Computed values

In the lab, unstrained BAs (zinc blende, F-43m) shows a highest zone-centre phonon of 698 cm⁻¹ (single crystal, 294 K, Raman spectroscopy). When hexagonal boron monoarsenide (P63mc) (with the lattice vectors of BP) is calculated with PET-OMAD-S (machine-learned potential) (remark: without LO-TO splitting), the highest zone-center phonon frequency is 851 cm⁻¹.
When trigonal Sc2Ge2Se5 (P-3m1) is calculated with GLLB-SC, the hole mass (harmonic mean over directions) is 0.456 m_e.